Simulation summary

compound & symmetry & system & method & remark & result & experiment \\
\hline
tetragonal PbGe3 & #115 & - & GGA-PBEsol & - & DOS within ~0.2 eV of EF 0.115 states/eV per atom & - \\
tetragonal Ba2ZrTiO6 & #123 & +0.5% biaxial strain parallel to (100) & rigid-ion Morse (force field) & - & wavenumber of the lowest-lying optical phonon at the Brillouin zone centre (negative if imaginary) 102.8 cm⁻¹ & - \\
orthorhombic CdMnZnS3 & #44 & +1.5% biaxial strain parallel to (001) & PBE+U & - & magnetic moment 0.00 μB/atom & - \\
trigonal Cd2Zn2S3Se & #156 & +1% axial strain in the [0001] direction & GGA-PBEsol & - & strain energy 0.589 meV per atom; uniaxial tensile stress (negative in compression) 0.938 GPa & - \\
monoclinic InGa3O6 & #8 & at a pressure of 1.5 GPa & GGA-PBEsol & - & longest Ga–neighbour distance in the first coordination sphere 2.077 Å; ΔV/V0 -6.477 % & - \\
orthorhombic GeSbSe & #52 & +0.75% biaxial strain parallel to (001) & PET-OMAD-S+D3(BJ) (machine-learned potential) & - & strain energy 0.548 meV per atom; half-trace of the in-plane stress tensor (compression negative) 0.433 GPa & - \\
hexagonal gallium nitride (GaN) & #194 & - & PW91 & - & calculated minimum direct band gap 1.718 eV & GaN (2H, P63mc): band gap 3.4 eV \\
Mo2SSe3 & - & sheet, -1.5% biaxial strain in its plane & GGA-PBE & - & calculated minimum direct band gap 1.601 eV & - \\
tetragonal SnIn2S2Te2 & #119 & - & GGA-PBE & - & DOS within ~0.2 eV of EF 0.263 states/eV per atom & - \\
B2 WMo & #221 & initialized in the P4/mmm phase & PET-OMat-S (machine-learned potential) & - & formation enthalpy -0.01 eV per atom & - \\
TiMoN2 & P-6m2 & - & GGA-PBEsol & - & DOS within ~0.2 eV of EF 0.584 states/eV per atom; avg. Fermi velocity vF 2.666 10⁵ m/s & - \\
SnGeS2TeSe & - & sheet, +1% uniaxial strain in its plane, at right angles to a shortest lattice vector & PET-OMAD-S (machine-learned potential) & - & strain energy 0.730 meV per atom; 2D uniaxial stress σ (positive in tension) 0.580 N/m & - \\
orthorhombic HfTa2Nb2C5 & #44 & (001) biaxial strain, ε∥ = +3%, ε⊥ = 0 & GGA-PBE & - & average nearest-neighbour interatomic distance 2.279 Å; d_min(Hf–first shell) 2.318 Å; longest Hf–neighbour distance in the first coordination sphere 2.325 Å & - \\
hexagonal SiGe & #186 & -3% biaxial strain parallel to (0001) & Tersoff (force field) & without LO-TO splitting & highest optical phonon frequency at Γ 544 cm⁻¹ & Si0.5Ge0.5 (diamond-type random alloy, Fd-3m): highest zone-centre phonon 490 cm⁻¹ (film, 300 K, Raman scattering) \\
trigonal Sc2AlN3 & #164 & +3% axial strain in the [1-100] direction & HSE & - & calculated E_gap 1.41 eV & - \\
orthorhombic CoNi3Si8 & #65 & +2% axial strain in the [001] direction & DFT-LDA & - & DOS within ~0.4 eV of EF 0.220 states/eV per atom & - \\
cubic PbSnHfTiO6 & #216 & - & GGA-PBEsol & - & ρ 8.390 g/cm^3; average nearest-neighbour interatomic distance 2.136 Å; a-axis lattice constant 8.006 Å; mean distance between the lead site and the 12 closest atoms 2.831 Å & - \\
trigonal WMo2N3 & #164 & under uniaxial strain of +2% in the [0001] direction, other dimensions fixed & r²SCAN & - & average nearest-neighbour interatomic distance 2.188 Å; d_min(W–first shell) 2.184 Å; longest W–neighbour distance in the first coordination sphere 2.192 Å & - \\
tetragonal HfTiZr2O8 & #111 & -1.5% axial strain in the [001] direction & GGA-PBEsol & doubtful & directional harmonic mean hole mass ⟨1/mh*⟩⁻¹ 2.242 m0 & - \\
rocksalt indium monotelluride & - & at a pressure of 1 GPa & revTPSS & - & DOS within ~0.2 eV of EF 0.458 states/eV per atom & - \\
tetragonal In3PAs2 & #119 & - & PET-OMAD-S (machine-learned potential) & - & VRH shear modulus G 26.81 GPa; Hill Young's modulus EH 69.34 GPa; elastic stiffness constant C11 99.04 GPa; elastic stiffness constant C12 24.32 GPa; elastic stiffness constant C13 44.49 GPa; elastic stiffness constant C33 78.87 GPa & - \\
Ca4ZrO6 & R-3c & - & SevenNet-l3i5 (machine-learned potential) & - & wavenumber of the lowest-lying optical phonon at the Brillouin zone centre (negative if imaginary) 84.41 cm⁻¹ & - \\
monoclinic WMoO6 & #6 & (001) biaxial strain, ε∥ = +3%, ε⊥ = 0 & PBE0@PBE & - & calculated E_gap 4.15 eV & - \\
WMo2 & P-3m1 & +1.2% biaxial strain in the (0001) plane & r²SCAN & - & relative change in the (0001) interplanar spacing -0.995 % & - \\
bcc gold & - & - & GGA-PBE & - & volume 18.2 Å³/atom & Au (Fm-3m): volume 16.96 Å³/atom (diffraction) \\
VGeGa & Fdd2 & - & SevenNet-l3i5 (machine-learned potential) & - & formation enthalpy -0.22 eV per atom & - \\
Ga3InBi4 & Cm & - & MACE-MPA-0 (machine-learned potential) & - & VRH shear modulus G 14.28 GPa; Hill Young's modulus EH 38.08 GPa & - \\
orthorhombic Hf2TiWO8 & #47 & +2.4% axial strain in the [100] direction & r²SCAN+rVV10 & - & calculated E_gap 0.00 eV & - \\
BaPbSn2O6 & P4/mmm & - & HSE06@PBE & - & calculated E_gap 2.85 eV & - \\
cubic sodium iodide (NaI) & #225 & +2.4% biaxial strain parallel to (001) & GGA-PBEsol & - & εs 8.4 & unstrained NaI (Fm-3m): static permittivity 7.3 \\
SiC & P63mc & started as P63mc (form 1) & DFT-LDA & doubtful: it includes the strain energy of another functional's geometry & formation enthalpy -0.27 eV per atom & SiC (phase not stated): formation enthalpy -15 kcal/mol (298 K) \\
orthorhombic TaNbBi2 & #44 & - & PET-OMAD-S (machine-learned potential) & - & B0 118 GPa & - \\